First-principles data

compound	space group	system	method	B_0 [GPa]	experimental value
Al4NPSbAs	I-4	-	DFT-PBEsol	91	-
triclinic ordered Al₀.₂₅Ga₀.₇₅Se₂	P1, #1	-	PET-OMat-S+D3(BJ) (machine-learned potential)	23	-
CsRb2As	Fm-3m	-	PBEsol+D3(BJ)	18	-
tetragonal Ga₄SnSb₂S	I4̄2m, #121	-	DFT-PBEsol	51	-
tetragonal Co₂Pd₅Pt	I4/mmm, #139	-	PET-OMat-S (machine-learned potential)	160	-
triclinic SnSi₅C₆	P1, #1	-	DFT-r2SCAN	188	-
rhombohedral Cu₂TeCl₆	R3̄, #148	-	DFT (LDA)	24	-
cubic PtZnSi	F4̄3m, #216	-	DFT-PBEsol	153	-
tetragonal Zr₄TiCu	P4/mmm, #123	-	DFT-PBEsol	107	-
monoclinic Ba₂La₂O₂Se₂S	C2/m, #12	-	DFT-PBEsol	48	-
tetragonal CuPt₄	I4/m, #87	-	EAM (force field)	273	-
triclinic Ba₂CaB₂Se₄O₂	P1̄, #2	-	DFT-PBEsol	33	-
SrAl2TeSe3	Aem2	-	DFT-PBEsol	31	-
tetragonal Na₂CuPS₄	I4̄, #82	-	HSEsol	36	-
rhombohedral CaCu₃	R3̄m, #166	-	PET-OMat-S (machine-learned potential)	58	-
monoclinic BiSbTe₂Cl₂	Pm, #6	-	optB88-vdW	26	-
tetragonal LaTaNbRu₃	I4/mmm, #139	-	DFT-PBEsol	170	-
orthorhombic Lu₂MnNi₃Ge₄	C222, #21	-	DFT-PBEsol	139	-
monoclinic CsRbThPbS₄	P2/m, #10	-	MACE-MPA-0+D3(BJ) (machine-learned potential)	37	-
tetragonal LaRuSn	P4/nmm, #129	-	DFT-PBEsol	74	-
tetragonal SrZrRh₂	P4/mmm, #123	-	DFT-HSE06	98	-
hexagonal NaTlSe₂	P6̄m2, #187	-	PET-OMAD-S (machine-learned potential)	22	-
monoclinic CaPb₂Br₆	C2/m, #12	-	vdW-DF-C09	26	-
AgCd2InSe4	I-42m	-	PET-OMAD-S (machine-learned potential)	51	-
tetragonal Hf₂Au₃Cu	P4mm, #99	-	MACE-MPA-0 (machine-learned potential)	152	-
tetragonal In₂Te₅	I4/m, #87	-	DFT-PBEsol	20	-
trigonal BaSi₂	P3̄m1, #164	at 0.5 GPa	PET-OMAD-S (machine-learned potential)	54	BaSi2 (Pnma): bulk modulus 27.94 GPa (powder, high-pressure X-ray diffraction)
Co5Pt	Cmmm	-	DFT-PBEsol	244	-
Ti2Sn3C5	P3m1	-	DFT-PBEsol	146	-
tetragonal ScAu₅	P4/mmm, #123	-	DFT-PBEsol	149	-
tetragonal Y₃CoZn₂	P4/mmm, #123	-	DFT-PBEsol	74	-
orthorhombic Co₃Ga₂B₂	Cmmm, #65	-	PET-OMat-S (machine-learned potential)	175	-